Computed values

- Ca2ZnO3 in P-3m1: MACE-MPA-0 (machine-learned potential) (remark: without LO-TO splitting) top zone-centre optical mode 504 cm^-1
- CdSnAsP in Ama2, C2 site ordering, fraction of unlike pairs = 58%: PET-OMat-S (machine-learned potential) polycrystalline transverse sound velocity 2.195 km s⁻¹, Debye characteristic temperature from elastic data 240.5 K
- Ni3Sn in P63/mmc, uniaxial [0001] strain of -1%: r²SCAN average strain perpendicular to the loading direction 0.294 %
- Mn4Co3Al in Immm: PBEsol net spin moment 0.91 μB/atom
- B6NAs5 in Pmm2: PBEsol formation energy 0.01 eV/atom
- YPd in Cmcm, constrained to the YCu lattice: PBEsol computed bandgap energy 0.00 eV
- RuPdCo in P3m1: PET-OMat-S (machine-learned potential) elastic stiffness coefficient c44 75.57 GPa, VRH Poisson's ratio 0.291, polycrystalline longitudinal sound velocity 5.415 km s⁻¹, polycrystalline transverse sound velocity 2.938 km s⁻¹, Debye characteristic temperature from elastic data 409.9 K
- RbFeO6I in P312: AM05+U maximum site-projected spin moment 3.856 μB
- Ca2Rh in I4/mmm: r²SCAN formation energy -0.31 eV/atom
- TiWN in P4/nmm: PBEsol+DMFT computed bandgap energy 0.00 eV
- CaIrFeGe2 in I-4m2: r²SCAN (remark: doubtful) formation energy -0.49 eV/atom
- In2SbTe3 in P-3m1: r²SCAN electronic density of states near the Fermi level (within about 0.4 eV) 0.215 states/eV per atom
- W5MoN6 in P3m1: MACE-MPA-0 (machine-learned potential) volume per atom 11.9 Å³/atom
- Mg2MoO5 in Cmcm, under an applied pressure of 10 GPa: r²SCAN volume per atom 11.0 Å³/atom
- IrO2 in P42/mnm: TM formation energy -0.82 eV/atom [observed: formation enthalpy = -241.5 kJ/mol, or -0.8343 eV/atom (298 K)]
- C28H16N2 in C2/c, at 3 GPa: HSE06+D3 maximum distance from C to its first-shell neighbors 1.422 Å, relative change in volume ΔV/V_0 -15.12 %
- ZrTa2Fe3 in P4/mmm, spins ferromagnetic: r²SCAN net spin moment 0.37 μB/atom
- Co2Cu2Ni3 in Cm: r²SCAN D_calc 9.171 g/cm3, mean nearest-neighbour distance 2.449 Å, unit-cell parameter a 7.980 Å, cell length b 3.560 Å, c-axis lattice parameter 5.392 Å, ∠(a, c) of the conventional cell 95.54 degrees
- Rb2UF6 in P-62m: PBEsol D_calc 5.831 g/cm3, mean nearest-neighbour distance 2.403 Å, unit-cell parameter a 6.813 Å, c-axis lattice parameter 3.705 Å, mean bond length between the Rb site and its 9 nearest neighbours 2.875 Å
- orthorhombic perovskite potassium niobate: WC (remark: doubtful: a reported test of magnetic order or of stability may not show what is said of it) effective mass of electrons 0.53 m_e
- ordered Na0.5Li0.5VSe1.5S0.5 in C2/m, +1.5% (001) biaxial strain: PBEsol (remark: doubtful: the gap is so narrow that the bands may be inverted) harmonic average of the effective mass of holes over crystal directions 1.213 m_e
- MgTaIr2 in P4/mmm: HISS+SOC electronic density of states near the Fermi level (within about 0.2 eV) 0.436 states/eV per atom, average v_F 5.767 10⁵ m/s
- C4H9NO2S in P-1: HSE06+D3 volume per atom 8.6 Å³/atom [observed: volume = 8.78 Å³/atom (135 K, diffraction)]
- Ru2CoNiAl4 in I-4m2: SCAN (remark: doubtful: it includes the strain energy of another functional's geometry) energy measured from that of the P4/mmm ordering with an unlike-pair fraction of 100% 26.61 meV atom⁻¹
- HfCrN in P4/nmm, +2% strain along the [001] axis, no transverse cell relaxation: r2SCAN+rVV10 computed bandgap energy 0.00 eV
- Hf4Si2CN in P-3m1: r2SCAN+D3(BJ)-ATM computed bandgap energy 0.00 eV
- B2Al4N5As in P3m1: PET-OMat-S (machine-learned potential) volume per atom 11.2 Å³/atom
- ordered Ta0.25Nb0.75B in Pm-3m, +1.6% strain along the [110] axis, no transverse cell relaxation: PET-MAD-S 1.6 (machine-learned potential) E_strained − E_unstrained 3.832 meV atom⁻¹, tension-positive uniaxial stress 6.181 GPa
- LaO2 in P42/mnm: rSCAN (remark: doubtful: it includes the strain energy of another functional's geometry) formation energy -2.65 eV/atom
- CdInGaGeN4 in I-4, -2% uniaxial strain along [100]: HSE06 computed smallest direct gap 1.842 eV, harmonic average of the effective mass of holes over crystal directions 0.401 m_e, E_strained − E_unstrained 2.299 meV atom⁻¹, tension-positive uniaxial stress -2.645 GPa
- iron(II) oxide in P63/mmc, 120-degree spiral spin configuration: PBEsol net spin moment 0.00 μB/atom
- Ti2ZrSe2Te4 in P3m1, +1.6% biaxial strain in (0001), no Poisson relaxation: MS-B86bl computed bandgap energy 0.00 eV